Crystal & Space group & Case & Functional & Remark & Highest Γ-point phonon frequency [cm-1] & experiment \\
\hline
Ga3Al4P4As3 & R3m & - & MACE-MPA-0 (machine-learned potential) & without LO-TO splitting & 413 & - \\
BN & P-6m2 & -0.8% biaxial strain in the (0001) plane & rev-vdW-DF2 & without LO-TO splitting & 1389 & unstrained BN (hexagonal, AA' stacking, P63/mmc): highest zone-centre phonon = 1367 cm⁻¹ (infrared spectroscopy) \\
Bi$_2$PbTe$_4$ & - & 2D sheet & PBEsol & without LO-TO splitting & 144 & - \\
Zn$_2$SeTe & P3m1, no. 156 & strained +3% in shear between [11$\bar{2}$0] and [1$\bar{1}$00] & PET-OMAD-S (machine-learned potential) & without LO-TO splitting & 210 & - \\
RbLaS2 & R-3m & -1% biaxial strain in the (0001) plane & PET-OMat-S (machine-learned potential) & without LO-TO splitting & 238 & - \\
orthorhombic BaI$_2$ & - & - & MACE-MPA-0 (machine-learned potential) & without LO-TO splitting & 105 & - \\
MoWTe$_4$ & Pmmn, no. 59 & - & rVV10 & without LO-TO splitting & 265 & - \\
Ag$_3$Pt & Pm$\bar{3}$m, no. 221 & biaxial ε$_∥$ = +0.75%, (001) plane & SevenNet-l3i5 (machine-learned potential) & without LO-TO splitting & 165 & - \\
YScAlN3 & P3m1 & +1.5% biaxial strain in the (0001) plane & PBEsol & without LO-TO splitting & 642 & - \\
tetragonal TiBaO$_3$ & - & (100)-plane biaxial strain: +2.4%, cell clamped out of plane & PBEsol & without LO-TO splitting & 554 & unstrained TiBaO3 (P4mm): highest zone-centre phonon = 515 cm⁻¹ (single crystal, Raman) \\
C11b NbSi$_2$ & - & biaxial ε$_∥$ = +1%, (001) plane & PET-OMat-S (machine-learned potential) & without LO-TO splitting & 325 & - \\
rock-salt CsH & Fm$\bar{3}$m, no. 225 & - & PBE & without LO-TO splitting & 354 & - \\
TaS$_2$ & - & 2D sheet, biaxially strained in plane by +0.8% & PBEsol & without LO-TO splitting & 391 & - \\
Hg2STe & P3m1 & -2% uniaxial strain along [0001] & PET-OMat-S (machine-learned potential) & without LO-TO splitting & 227 & - \\
Re$_2$S$_3$Se & P3m1, no. 156 & - & LDA & without LO-TO splitting & 374 & - \\
MoWS$_2$Se$_2$ & P$\bar{6}$m2, no. 187 & at a pressure of 8 GPa & GFN1-xTB (tight binding) & without LO-TO splitting & 422 & - \\